Computed values

When PdPt5 [C2/m, #12] is calculated with DFT-r2SCAN, the lowest optical phonon at the zone centre (negative if imaginary) is 79.42 cm⁻¹.
When Rh2CuGe [Fm-3m, #225] is calculated with rev-vdW-DF2, the volume is 13.5 Å³ per atom.
We ran DFT-r2SCAN on LaPdSi [P-6m2, #187] (+2.4% uniaxial strain along [1-100], other dimensions held) and found that its mean distance to the nearest neighbour is 2.738 Å, its shortest distance from La to its first shell of neighbours is 3.276 Å and its longest distance from La to its first shell of neighbours is 3.333 Å.
Experiment gives Sn3N4 (Fd-3m) a band gap of 1.6 eV (powder, soft X-ray absorption and emission spectroscopy). When spinel tritin tetranitride [Fd-3m, #227] is calculated with B3PW91, the theoretical band gap is 1.96 eV.
When Ca2SiO4 (calcium orthosilicate) [Pbam, #55] is calculated with vdW-DF3-opt1, the hole mass (harmonic mean over directions) is 1.882 m_e.
When Na2TaNb5O16 [P1, #1] is calculated with DFT-r2SCAN, the volume is 12.2 Å³ per atom.
When chalcopyrite zinc tin diphosphide (+2.4% biaxial strain in the (100) plane) is calculated with DFT-r2SCAN, the volume is 23.1 Å³ per atom.
When CdV2Te4 [C2/m, #12] is calculated with MACE-MPA-0 (machine-learned potential), the formation energy is -0.32 eV per atom.
Measurements on CsN3 (I4/mcm) find a highest zone-centre phonon of 2022 cm⁻¹ (azide antisymmetric stretch (nu3), infrared active). When CsN3 [R-3m] is calculated with WC (remark: without LO-TO splitting), the highest zone-center phonon is 2034 cm⁻¹.
We ran AM05 on In2AsN [P4/mmm, #123] and found that its density of states within about 0.2 eV of the Fermi level is 0.496 states/eV per atom and its mean Fermi velocity is 5.207 10⁵ m/s.
When Ga5NSb4 [Cm] is calculated with DFT-PBEsol, the density of states within about 0.2 eV of the Fermi level is 0.094 states/eV per atom.
We ran DFT-HSE06 on HfPt2Cu [I4/mmm, #139] (remark: without LO-TO splitting) and found that its highest zone-center phonon is 177 cm⁻¹.
We ran DFT-HSE06 on Ti2Mo2Ru [I4/mmm, #139] and found that its density of states within about 0.2 eV of the Fermi level is 0.410 states/eV per atom.
When LaYW2N6 [Amm2, #38] is calculated with DFT-PBEsol, the theoretical band gap is 1.20 eV.
We ran r²SCAN+rVV10 on MgHgZn2S4 [R3m, #160] and found that its electron effective mass is 0.18 electron masses.
We ran BLYP+SOC on Rh5Co [P4/mmm, #123] and found that its density of states within about 0.4 eV of the Fermi level is 1.413 states/eV per atom, its largest spin moment on one atom is 1.431 μB and its largest orbital moment on one atom, in size is 0.071 μB.
We ran DFT-r2SCAN on AlB3As4 [R3m, #160] (at 4 GPa) and found that its volume is 15.3 Å³ per atom.
Measurements on ZnAu2F8 (P21/c) find a volume of 14.07 Å³/atom (diffraction). We ran r²SCAN+rVV10 on ZnAu2F8 [C2/m] and found that its volume is 13.4 Å³ per atom.
When Y2AgF8 [C2/m, #12] is calculated with DFT-r2SCAN, the density is 4.556 g/cm³, the mean distance to the nearest neighbour is 2.147 Å, the lattice constant a is 7.183 Å, the lattice constant b is 10.87 Å, the lattice constant c is 4.166 Å and the β of the conventional cell is 101.2 °.
We ran DFT-r2SCAN on YZr2N3 [I4/mmm, #139] (-0.5% biaxial strain in the (001) plane) and found that its lattice constant a is 3.295 Å, its lattice constant c is 14.04 Å, its density is 6.827 g/cm³, its mean distance to the nearest neighbour is 2.284 Å, its shortest distance from Y to its first shell of neighbours is 2.330 Å and its longest distance from Y to its first shell of neighbours is 2.401 Å.
Experiment gives CoV2O6 (C2/m) an ordered moment of 4.77 μB (for Co, 4 K, neutron powder diffraction). When CoV2O6 (cobalt(II) metavanadate) [C2/m, #12] is calculated with rMS-RPBEl, the largest spin moment on one atom is 2.539 μB.
We ran PET-MAD-S 1.6 (machine-learned potential) on TiAsSe [C2/m, #12] and found that its volume is 18.2 Å³ per atom.
When Ca2NiPtGa [Imm2, #44] (at 6 GPa) is calculated with PBEsol+DMFT, the largest lasting moment of a d shell in the paramagnet is 0.033 μB, the largest instantaneous moment of a d shell is 0.922 μB and the mass enhancement of the quasiparticles is 1.071.
When AgAl4Si [P4/mmm, #123] is calculated with PET-OMat-S (machine-learned potential), the lowest optical phonon at the zone centre (negative if imaginary) is 99.11 cm⁻¹.